DFT results

crystal & space group & theory & remark & enthalpy of formation [eV atom⁻¹] & lab value \\
\hline
LiZn2ScO4 & I-42m & DFT (PBEsol) & - & -2.18 & - \\
ZrHf2SSe5 & P3m1 & r2SCAN+D3(BJ) & - & -1.61 & - \\
tetragonal LiNa2BN2 & I4/mmm & DFT-LDA & - & -0.71 & - \\
hexagonal PtS2 & P63mc & PET-MAD-S 1.6+D3(BJ) (machine-learned potential) & - & -0.54 & PtS2 (hexagonal, P-3m1): formation enthalpy -110.9 kJ/mol (298 K) \\
rhombohedral CaHgBr2 & R-3m & r2SCAN+rVV10+SOC & - & -1.76 & - \\
Cd2SnSiSb4 & I-42m & SG4 & - & 0.12 & - \\
trigonal ZrPt2S2Te4 & P3m1 & optB88-vdW & - & -0.53 & - \\
monoclinic Ba2ZnCd3O6 & C2 & r2SCAN meta-GGA & - & -1.82 & - \\
CaZnIn & I4/mmm & DFT (PBEsol) & - & -0.29 & - \\
trigonal Hf2Ta3MoC6 & P-3m1 & DFT (PBEsol) & - & -0.69 & - \\
rhombohedral PtGe & R-3m & r2SCAN meta-GGA & - & -0.38 & PtGe (Pnma): formation enthalpy -90.79 kJ/mol (direct synthesis calorimetry) \\
CoPtNiAl3 & P4mm & MACE-MPA-0 (machine-learned potential) & - & -0.73 & - \\
tetragonal LiCuGa2Se4 & I-4 & PBEsol+D3(BJ) & doubtful: it includes the strain energy of another functional's geometry & -0.60 & - \\
trigonal ZrTi3B2S2 & P3m1 & DFT (PBEsol) & - & -1.19 & - \\
rhombohedral Ga2B5N6P & R3m & rev-vdW-DF2 & doubtful: it includes the strain energy of another functional's geometry & -0.56 & - \\
MgCdSe2 & Pmn21 & PET-OMAD-S (machine-learned potential) & - & -0.83 & - \\
trigonal Zr6CO2 & P-31m & r2SCAN meta-GGA & - & -1.54 & - \\
YZn3Ga4 & P4/mmm & HSE06 hybrid DFT & - & -0.26 & - \\
tetragonal FeIr2Cd3 & P4/mmm & r2SCAN meta-GGA & not the ground state & 0.29 & - \\
trigonal Ca2SCl2 & P-3m1 & PET-OMat-S+D3(BJ) (machine-learned potential) & - & -2.55 & - \\
trigonal HfSn2S6 & P-31m & HSE06+D3(BJ) & - & -0.98 & - \\
CdHgZn2Te2Se2 & P2 & r2SCAN meta-GGA & - & -0.54 & - \\
P2SSe2 & Immm & MACE-MPA-0 (machine-learned potential) & - & 0.15 & - \\
tetragonal HgZn4Te5 & I-4m2 & SCAN & doubtful: it includes the strain energy of another functional's geometry & -0.40 & - \\